Simulation summary

r²SCAN gives B2 MgAu (Pm-3m) an electron-phonon resistivity at 300 K of 5.8 micro-ohm cm.
r²SCAN predicts that Rb (Im-3m) has an electron-phonon resistivity at 300 K of 5.0 micro-ohm cm. When it is measured, the resistivity is 12.5 μΩ cm (bcc, 293.15 K).
r²SCAN gives Pt (Fm-3m) (5 GPa) an electron-phonon resistivity at 300 K of 9.3 micro-ohm cm. Experiment gives Pt (Fm-3m) at ambient pressure a resistivity of 10.6 μΩ cm (wire).
r²SCAN predicts that B2 RuAl (Pm-3m) has an electron-phonon resistivity at 300 K of 6.7 micro-ohm cm. Experiment gives it a resistivity of 14.3 μΩ cm (polycrystal, 300 K, van der Pauw).
GGA-PBEsol gives rock-salt ZrN (Fm-3m) (-2.25% biaxial strain in the (001) plane) an electron-phonon resistivity at 300 K of 9.9 micro-ohm cm. In the lab, unstrained ZrN (cubic (A1), Fm-3m) shows a resistivity of 13.6 μΩ cm.
r²SCAN gives TaWAl6 (Cmmm) an electron-phonon resistivity at 300 K of 37.7 micro-ohm cm.
GGA-PBEsol gives hcp Mg (P63/mmc) (+0.5% biaxial strain in the (0001) plane) an electron-phonon resistivity at 300 K of 3.9 micro-ohm cm. When unstrained Mg (P63/mmc) is measured, the resistivity is 4.46 μΩ cm (298 K, 99.80% pure).
GGA-PBEsol predicts that NaTl-type LiGa (-3% (001) biaxial strain, out-of-plane dimension fixed) (remark: doubtful) has an electron-phonon resistivity at 300 K of 35.6 micro-ohm cm.
GGA-PBEsol gives TaNb2 (I4/mmm) an electron-phonon resistivity at 300 K of 17.8 micro-ohm cm.
r²SCAN predicts that hcp Y has an electron-phonon resistivity at 300 K of 60.5 micro-ohm cm. Experimentally, Y (P63/mmc) has a resistivity of 60.2 μΩ cm.
r²SCAN gives C15 CaNi2 an electron-phonon resistivity at 300 K of 24.7 micro-ohm cm.
GGA-PBEsol gives HfTiGe2Si2 (F222) an electron-phonon resistivity at 300 K of 13.7 micro-ohm cm.
r²SCAN predicts that NiAs-type PdSb has an electron-phonon resistivity at 300 K of 14.6 micro-ohm cm.
r²SCAN gives Be (P6_3/mmc) (under uniaxial strain of -2.4% in the [0001] direction) (remark: doubtful) an electron-phonon resistivity at 300 K of 3.0 micro-ohm cm. Measurements on unstrained Be (hexagonal, P63/mmc) find a resistivity of 4 μΩ cm.
r²SCAN predicts that Pt2Si (I4/mmm) has an electron-phonon resistivity at 300 K of 4.2 micro-ohm cm. Measurements on Pt2Si (I4/mmm) find a resistivity of 35.2 μΩ cm (film, 295 K, four-point probe).
r²SCAN gives Ag (Fm-3m) an electron-phonon resistivity at 300 K of 1.8 micro-ohm cm. When it is measured, the resistivity is 1.62 μΩ cm (300 K, conductivity).